formula & space group & system & method & result & expt. \\
\hline
Ir2Sb5O12 & #12 & on the lattice of Ir2Bi5O12 & PBEsol & calculated band gap 0.0 eV & - \\
W6Fe7 & R-3m & - & PET-OMat-S (machine-learned potential) & volume 13 Å³/atom & - \\
ilmenite NiTiO3 & - & at 12 GPa & HSE06 & net magnetic moment 0.4 μB/atom & NiTiO3 (R-3) at ambient pressure: saturation moment per atom 0.446 μB (in a saturating field, 1.5 K, pulsed-field magnetisation) \\
Ti & #166 & -0.8% uniaxial strain along [1-100] & r2SCAN & lattice constant c 21.10 Å; density 4.591 g/cm³; mean distance to the nearest neighbour 2.872 Å; shortest distance from Ti to its first shell of neighbours 2.872 Å; longest distance from Ti to its first shell of neighbours 2.937 Å; mean transverse strain 0.247 % & unstrained Ti (P63/mmc): density 4540 kg/m³, or 4.54 g/cm³ (at STP) \\
ZrMnGaC & #187 & - & PET-OMat-S (machine-learned potential) & formation energy -0.4 eV/atom & - \\
ZnAs2 & #98 & - & HSE06 & calculated smallest direct gap 1.490 eV & ZnAs2 (P21/c): band gap 0.9 eV (298 K) \\
RuPtAgAl & #216 & - & LDA & density of states within about 0.2 eV of the Fermi level 1.256 states/eV per atom; mean Fermi velocity 2.232 10⁵ m/s; spin polarisation near the Fermi level -4.16 %; largest spin moment on one atom 0.158 μB & - \\
stannite-type Cu2CoSnSe4 & - & - & revTPSS & density of states within about 0.2 eV of the Fermi level 0.194 states/eV per atom; spin polarisation near the Fermi level -26.73 %; largest spin moment on one atom 2.189 μB & - \\